Simulation summary

Calculations on the rhombohedral Cu₂Ni₂Ru(11-20) surface (space group R-3m) (8.9 Å thick film) with DFT-LDA yield an average DOS within approximately ±0.2 eV of the Fermi level of 1.155 states/eV per atom.
Calculations on Y2Pd2Ga (space group P4/mbm) with r²SCAN+D3(BJ)-ATM (remark: doubtful) yield an average DOS within approximately ±0.2 eV of the Fermi level of 0.456 states/eV per atom.
Calculations on β-MoZnO₄ with HSEsol yield a calculated minimum direct band gap of 3.712 eV. In experiments on it, the optical gap is 3.17 eV (at an unstated temperature, by optical absorption, on a powder of microcrystals).
Calculations on a neutral vacant S site (Va_S) in tetragonal Hg₂SSe (space group I-42d) (calculated in a cell of 32 atoms) with B3LYP+SOC yield a calculated maximum gap around the Fermi energy of 1.071 eV and a calculated HOMO-LUMO energy gap ΔE_HL of 1.071 eV.
With PBE0-1/3, we obtain for a neutral Zn vacancy (site 4 of 6) in MgZn6S7 (space group R3m) (42-atom cell) (remark: doubtful: the moment doesn't fit the electron count, so bands are partly filled on this k-mesh) a calculated maximum gap around the Fermi energy of 3.082 eV, a calculated HOMO-LUMO energy gap ΔE_HL of 0.000 eV, a net spin magnetic moment per cell of 1 μ_B and a largest atomic spin magnetic moment of 0.495 μ_B.
Calculations on a neutral vacant S site (Va_S) (site 1 of 3) in triclinic MoW₃S₃Te₅ (space group P1) (calculated in a cell of 24 atoms) with r2SCAN meta-GGA yield a calculated maximum gap around the Fermi energy of 0.360 eV and a calculated HOMO-LUMO energy gap ΔE_HL of 0.360 eV.
With r2SCAN meta-GGA, we obtain for the tetragonal SnGe₄C(100) surface (space group I-4m2) (slab thickness 5.7 Å, H-passivated) a nucleus-to-nucleus film thickness excluding hydrogen atoms of 4.120 Å and a d_min (non-H atoms only) of 1.977 Å.
Calculations on neutral H at an interstitial site (Hᵢ) in CsCl-type PdCa (space group Pm-3m) (calculated in a cell of 32 atoms) with DFT (PBEsol) yield an average DOS within approximately ±0.4 eV of the Fermi level of 0.365 states/eV per atom.